Compound	Symmetry	System	Method	Result	expt.
potassium beryllium antimonide K4BeSb2	R-3m	-	r²SCAN+rVV10	enthalpy of formation -0.5 eV atom⁻¹	-
zinc beryllium oxide ZnBeO2	Pna2_1	-	hybrid DFT (HSE06)	computed min. direct gap 4.79 eV	-
mercury zinc telluride HgZn4Te5	P2_1	-	r²SCAN+rVV10	ρ 6.24 g/cm³; energy above the convex hull of competing phases 8 meV/atom; atomisation energy per atom 2.45 eV atom⁻¹	-
α-MgH2	P42/mnm	carriers: electrons	PBEsol, with HSE06's band energies	acoustic-phonon resistivity share ρ_ac/ρ for electrons (nearest 5%) 55 %; n-type density-of-states effective mass from HSE06 bands 1.24 m_e	-
BaCdSiS4	Ama2	-	DFT-PBEsol	bulk modulus B_0 37 GPa	-
Cs2W3Mo3Se3S3	P-6	-	r²SCAN+rVV10	atomic volume 25 Å³ per atom	-
Mo-Cu-Ga-Al compound Mo2CuGa2Al3	P-4m2	-	DFT (r2SCAN)	ρ 6.88 g/cm³; atomisation energy per atom 4.25 eV atom⁻¹; DOS(E_F) 0.091 per eV per atom	-
barium lead fluoride BaPb2F6	Immm	-	r²SCAN+rVV10	enthalpy of formation -3.1 eV atom⁻¹	-
sodium magnesium cadmium phosphide Na2MgCdP2	P3m1	-	DFT (r2SCAN)	atomic volume 20 Å³ per atom	-
vanadium(IV) oxide sulfate	C2	-	r²SCAN+U	atomic volume 11 Å³ per atom	VO(SO4) (Pnma): volume 11.72 Å³/atom (diffraction)
alpha-Fe2O3	R-3c	-	r²SCAN+U	shear modulus of elasticity 93 GPa; elastic modulus (E) 243 GPa	shear modulus 91 GPa (hematite, 298 K), Young's modulus 200 GPa (hematite, approximate)
Y2Si7O2	R-3m	-	DFT-PBEsol	shear modulus of elasticity 60 GPa; elastic modulus (E) 150 GPa	-